DFT results

formula  symmetry  system  theory  remark  result  experiment
Ni3Fe  R-3m  +3% biaxial strain in the (0001) plane  PW91  -  near-Fermi-level density of states (DOS, window half-width ≈ 0.2 eV) 1.242 states/eV per atom; average Fermi velocity 2.622 10⁵ m/s; spin polarisation in the vicinity of the Fermi level -72.79 %; largest local magnetic moment (spin contribution) 2.671 μ_B  unstrained Ni3Fe (Pm-3m): ordered moment 2.75 μB (for Fe, neutron diffraction)
MoHfC  P3m1  -  r2SCAN meta-GGA  -  near-Fermi-level density of states (DOS, window half-width ≈ 0.2 eV) 0.495 states/eV per atom; average Fermi velocity 2.203 10⁵ m/s  -
Nb$_2$Zr$_2$HfC$_2$N$_3$  Imm2  uniaxially strained by +2.4% along [100]  SCAN  -  near-Fermi-level density of states (DOS, window half-width ≈ 0.2 eV) 0.312 states/eV per atom  -
FeRuCS  Pmn2$_1$  -  DFT (PBEsol)  -  near-Fermi-level density of states (DOS, window half-width ≈ 0.2 eV) 0.685 states/eV per atom; spin polarisation in the vicinity of the Fermi level -10.33 %; largest local magnetic moment (spin contribution) 0.643 μ_B  -
L12 Ir$_3$Zr  -  -  DFT (PBE)  -  near-Fermi-level density of states (DOS, window half-width ≈ 0.2 eV) 0.710 states/eV per atom; average Fermi velocity 4.989 10⁵ m/s  -
In$_2$PAs  R-3m  -  DFT (PBE)  -  near-Fermi-level density of states (DOS, window half-width ≈ 0.2 eV) 0.560 states/eV per atom; average Fermi velocity 6.649 10⁵ m/s  -
Nb$_2$ZrN$_3$  P-3m1  -  r2SCAN meta-GGA  -  near-Fermi-level density of states (DOS, window half-width ≈ 0.2 eV) 0.413 states/eV per atom  -
B20 MnSi  P213  +0.5% biaxial strain in the (001) plane  DFT (PBEsol)  -  near-Fermi-level density of states (DOS, window half-width ≈ 0.2 eV) 0.662 states/eV per atom; spin polarisation in the vicinity of the Fermi level -47.82 %; largest local magnetic moment (spin contribution) 1.028 μ_B  unstrained MnSi (cubic B20, P213): ordered moment 0.4 μB (for Mn, 0 K)
GaAlAg$_4$La$_2$  R-3m  -  DFT-LDA  -  near-Fermi-level density of states (DOS, window half-width ≈ 0.2 eV) 0.411 states/eV per atom  -
NiFe$_2$Co$_3$  Pmm2  -  DFT (PBE)  -  near-Fermi-level density of states (DOS, window half-width ≈ 0.2 eV) 1.028 states/eV per atom; spin polarisation in the vicinity of the Fermi level -64.03 %; largest local magnetic moment (spin contribution) 2.532 μ_B  -
MoVS$_5$  I4mm  -  LAK  -  near-Fermi-level density of states (DOS, window half-width ≈ 0.2 eV) 0.641 states/eV per atom  -
TaZrC$_2$  P4/mmm  -  DFT (PBE)  -  near-Fermi-level density of states (DOS, window half-width ≈ 0.2 eV) 0.288 states/eV per atom; average Fermi velocity 7.484 10⁵ m/s  -
BiInSr  P6$_3$/mmc  lattice parameters set to SrAgBi values  DFT (PBEsol)  -  near-Fermi-level density of states (DOS, window half-width ≈ 0.2 eV) 0.582 states/eV per atom  -
PtBi2  P31m  -  DFT (PBEsol)  -  near-Fermi-level density of states (DOS, window half-width ≈ 0.2 eV) 0.387 states/eV per atom; energy difference ΔE with respect to the Pa-3 phase 10.75 meV/atom  -
Al$_3$Mo  P4/mmm  lattice parameters set to CoAl$_3$ values  revTPSS  -  near-Fermi-level density of states (DOS, window half-width ≈ 0.2 eV) 0.510 states/eV per atom; average Fermi velocity 5.429 10⁵ m/s  -
Sn2GeSi  Pmm2  +1.5% biaxial strain in the (001) plane  DFT (PBE)  doubtful  near-Fermi-level density of states (DOS, window half-width ≈ 0.2 eV) 0.063 states/eV per atom  -